Calculated properties

compound; symmetry; case; theory; remark; result; experiment
InGaPAs; R3m; +2.4% biaxial strain in the (0001) plane; PBE+D3(BJ); -; atomic volume 25.6 Å³ per atom; -
In2AlP2As; P3m1; with the lattice vectors of In2GaP2As; PBEsol+D3(BJ); -; calculated lowest direct bandgap 0.530 eV; -
PtNiGeSi; Pmn21; -; LDA; -; atomic volume 13.9 Å³ per atom; -
TiNb3N2; Imm2; -; PET-OMat-S (machine-learned potential); -; formation enthalpy -0.94 eV per atom; -
PdAuSn8; C222; ε_biax = +0.75% in the (001) plane; PBE; doubtful; density of electronic states g(E) within roughly 0.2 eV on either side of the Fermi level 0.430 states/eV per atom; -
Hg6S5Se; P3m1; -; LDA; doubtful: it includes the strain energy of another functional's geometry; formation enthalpy -0.25 eV per atom; -
VHf2IrO8; Imm2; 10 GPa; MACE-MPA-0 (machine-learned potential); -; atomic volume 11.3 Å³ per atom; -
In2YAlN4; I-4; -; PBEsol; -; atomic volume 14.6 Å³ per atom; -
LiCaGaP2; I-4m2; -; PBE; -; calculated bandgap energy 0.51 eV; -
HfZr3O8; Pmm2; ε_biax = +2% in the (010) plane; PET-OMat-S (machine-learned potential); -; atomic volume 11.8 Å³ per atom; -
WHfS4; P-3m1; -; rev-vdW-DF2; -; atomic volume 19.8 Å³ per atom; -
HfZr2TiN4; C2/m; +2% uniaxial strain parallel to [001]; PBEsol; -; "density of electronic states g(E) within roughly 0.2 eV on either side of the Fermi level 0.364 states/eV per atom; energy relative to the unstrained structure 4.808 meV atom⁻¹; σ_uniaxial (tensile > 0) 6.990 GPa"; -
Mg4TeSeS2; Cm; -; r2SCAN; doubtful; harmonic mean of the directional hole effective masses 0.662 mₑ; -
KInTi2O6; I-42m; 4 GPa; PBE; -; "lattice constant a 5.400 Å; lattice parameter c 7.787 Å; D_calc 5.055 g cm⁻³; mean distance to the closest neighbouring atom 2.057 Å"; -
SnPtS4; P-3m1; -; PBE+D3(BJ); -; "frequency of the lowest Γ-point optical mode (negative values denote imaginary frequencies) 33.26 cm^-1; average high-frequency dielectric constant 12.07; directionally averaged long-wavelength refractive index 3.475"; -
B2 cobalt monoaluminide; Pm-3m; -; PBE; -; atomic volume 11.6 Å³ per atom; -
TiVSi4; F222; ε_biax = -3.6% in the (100) plane, all other strains zero; PBE; -; "mean distance to the closest neighbouring atom 2.435 Å; shortest Ti nearest-neighbour distance 2.445 Å; distance from Ti to its farthest first-shell neighbor 2.669 Å"; -
GeSiO4; F-43m; -; RPBE; -; atomic volume 19.9 Å³ per atom; -
mercury(II) selenide; F-43m; with the lattice vectors of HgS; PBE; -; "Hill shear modulus 7.60 GPa; Young's modulus (Voigt–Reuss–Hill average) 22.10 GPa; elastic modulus C11 82.94 GPa; elastic modulus C12 76.54 GPa; elastic modulus C44 13.40 GPa; VRH Poisson's ratio 0.453"; unstrained HgSe (F-43m): shear modulus = 14.8 GPa (isotropic average of measured elastic constants), C11 = 69 GPa (0 K, 10 MHz ultrasonic pulse-echo), C12 = 46.4 GPa (ultrasonic), C44 = 23 GPa (single crystal), Poisson's ratio = 0.361 (isotropic average of measured elastic constants)
GeTi2C2Sn; P3m1; -; PBE; -; atomic volume 17.0 Å³ per atom; -
Sn3CGe2; I-4m2; +4.5% uniaxial strain along [110]; PBE; -; calculated bandgap energy 0.00 eV; -
TaNbMo6; P4/mmm; -; PET-OMat-S (machine-learned potential); without LO-TO splitting; maximum zone-center phonon frequency (no LO-TO splitting) 267 cm^-1; -
Ge2BiGaTe5; P3m1; -; rev-vdW-DF2; -; formation enthalpy -0.14 eV per atom; -
TiTaGe2Si2; F222; ε_biax = -0.8% in the (001) plane; MACE-MPA-0 (machine-learned potential); -; "energy relative to the unstrained structure 2.150 meV atom⁻¹; half-trace of the in-plane stress tensor (compression negative) -2.854 GPa"; -